| Compound | Space group | Case | Theory | Remark | Result | experimental value |
|---|---|---|---|---|---|---|
| AuCu$_{3}$ | Pmmm, No. 47 | (110)-oriented surface, 4.3 Å film | HSE06 | doubtful: it includes the strain energy of another functional's geometry | specific surface energy 1.11 J/m^2 | - |
| TiV$_{5}$ | C2/m, No. 12 | - | PET-OMat-S (machine-learned potential) | without LO-TO splitting | highest Γ-point phonon frequency 240 cm-1 | - |
| RuZn$_{3}$ | I4/mmm, No. 139 | (100)-oriented surface, 5.6 Å film | LDA | - | calculated bandgap energy 0.00 eV | - |
| Hf$_{4}$Zr$_{2}$CN$_{5}$ | C2/m, No. 12 | (010)-oriented surface, 9.6 Å film | r²SCAN | - | average nearest-neighbor distance ⟨d$_{NN}$⟩ 2.209 Å; slab thickness d between the centres of the outermost atoms 7.938 Å; shortest nearest-neighbor distance 2.166 Å | - |
| MnCO3 | P2/c | - | HSE06 | not the ground state | highest spin magnetic moment among all atomic sites 4.477 μB | MnCO3 (calcite, R-3c): ordered moment = 5 μB (for Mn) |
| Cd4SeS2Te | Cm | - | PET-OMAD-S+D3(BJ) (machine-learned potential) | - | modulus of rigidity (Hill average) 14.11 GPa; Young's modulus (Voigt–Reuss–Hill average) 39.02 GPa; maximum zone-centre phonon frequency ω$_{max}$ of the modelled cell 279.2 cm-1; enthalpy of mixing ΔH$_{mix}$ from the Cm end members Cd$_{4}$Se$_{3}$Te and Cd$_{4}$S$_{3}$Te 0.405 meV atom⁻¹; Voigt-Reuss-Hill Poisson ratio ν$_{VRH}$ 0.383; polycrystalline longitudinal sound velocity 3.654 km/s | - |
| RbKMgH4 | I4mm | (100) surface, 6.1 Å film | HSE06 | - | slab thickness d between the centres of the outermost atoms 4.157 Å; shortest nearest-neighbor distance 1.922 Å | - |
| Y2ZrZn3 | P-3m1 | - | HSE06 | - | N(E) within ~0.2 eV of E$_{F}$ 0.619 states/eV per atom | - |
| BaIn2O4 | I41/amd | F substituting for O, 1 in 16 | r²SCAN | - | calculated largest spacing between adjacent energy levels near the Fermi level 1.861 eV; calculated electronic gap between occupied and empty levels 0.000 eV | undoped BaIn2O4 (monoclinic, P21/c): band gap = 2.8 eV (powder, diffuse reflectance) |
| Ag$_{2}$HfCl$_{6}$ | - | Pb dopant on an Ag site (Pb$_{\mathrm{Ag}}$) in a sheet, 1 in 8 | HISS | - | IP 3.76 eV | - |
| Ru$_{3}$RhPt$_{2}$ | P3m1, No. 156 | (11$\bar{2}$0)-oriented surface, 4.1 Å film | HSE03 | doubtful: it includes the strain energy of another functional's geometry | specific surface energy 2.72 J/m^2 | - |
| Ni3AgCu4 | Pmm2 | - | SevenNet-l3i5 (machine-learned potential) | - | formation enthalpy 0.09 eV per atom | - |
| AgSn4Sb5 | I4/mmm | - | r2SCAN-L | - | N(E) within ~0.4 eV of E$_{F}$ 0.508 states/eV per atom | - |
| davemaoite (CaSiO$_{3}$) | Pm$\bar{3}$m, No. 221 | Pd dopant on a Si site (Pd$_{\mathrm{Si}}$), 7.14% Pd | HSE06 | doubtful: the cells may differ in a second way, such as a distortion that only some of them made, so their differences needn't come from the stated change | avg. dopant–NN distance (6 neighbors) 1.932 Å | - |
| cubic perovskite BaZrO$_{3}$ | - | - | evGW0@r2SCAN | - | calculated largest spacing between adjacent energy levels near the Fermi level 4.609 eV; calculated electronic gap between occupied and empty levels 4.609 eV | band gap = 4.93 eV (powder, diffuse reflectance) |
| VNi$_{2}$Ge | P2$_{1}$/m, No. 11 | (010)-oriented surface, 7.6 Å film | PBEsol | - | work function Φ 4.64 eV | - |
| Sc$_{6}$In$_{2}$N | Fm$\bar{3}$m, No. 225 | (111)-oriented surface, 15.4 Å film | HSE06 | doubtful: it includes the strain energy of another functional's geometry | specific surface energy 1.21 J/m^2 | - |
| Ni$_{3}$Cu$_{4}$ | C2/m, No. 12 | (100)-oriented surface, 16.1 Å film | r²SCAN | - | specific surface energy 2.20 J/m^2 | - |
| HfZrC | P3m1, No. 156 | - | OFR2 | - | N(E) within ~0.4 eV of E$_{F}$ 0.741 states/eV per atom | - |
| Sc6Sn2O | Fm-3m | neutral Sn vacancy, 36-atom cell, from the pure elements | PBEsol | - | defect formation enthalpy ΔH$_{f}$ 3.85 eV | - |
| Mo12IrNiAl2 | Pmm2 | - | HSE06 | doubtful: the average over energy may be far from the value at the Fermi level itself, and can even change the other way | N(E) within ~0.4 eV of E$_{F}$ 0.615 states/eV per atom | - |
| Li$_{2}$MgCoN$_{2}$ | R3m, No. 160 | - | r2SCAN+rVV10 | not the ground state | V/N 9.7 Å^3/atom | - |
| KBiSTe | R3m, No. 160 | - | PET-OMAD-S (machine-learned potential) | - | formation enthalpy -0.70 eV per atom | - |
| NiAs-type IrSn | - | Sb dopant on an Ir site (Sb$_{\mathrm{Ir}}$), 5.56% Sb | LDA | - | N(E) within ~0.4 eV of E$_{F}$ 0.457 states/eV per atom | - |